DFT results

| crystal | space group | case | lab value | functional | result |
|---|---|---|---|---|---|
| In3GaTe2SeS | Cm | - | - | r²SCAN+D3(BJ) | lattice constant a 17.90 Å; lattice constant b 4.061 Å; lattice constant c 7.022 Å; density 5.158 g/cm³; mean distance to the nearest neighbour 2.596 Å; β of the conventional cell 100.1 ° |
| PtAgCu₂ | Fm3̄m | - | - | PBEsol | lattice constant a 6.006 Å; density 13.19 g/cm³; mean distance to the nearest neighbour 2.601 Å |
| BaMgPF | P4/nmm | - | a = 4.31, c = 9.503 Å (LaOAgS-type (1111) tetragonal, 293 K, powder XRD) | r²SCAN | lattice constant a 4.313 Å; lattice constant c 9.508 Å; density 3.973 g/cm³; mean distance to the nearest neighbour 2.617 Å |
| wurtzite CdTe | P6₃mc | under biaxial strain of +3% in the (112̄0) plane | unstrained CdTe (wurtzite, P63mc): a = 4.57, c = 7.47 Å (298 K), density = 5.9 g/cm³ (300 K) | HSE06 | lattice constant a 4.713 Å; lattice constant c 7.826 Å; density 5.451 g/cm³; mean distance to the nearest neighbour 2.862 Å; shortest distance from Cd to its first shell of neighbours 2.862 Å; longest distance from Cd to its first shell of neighbours 2.897 Å |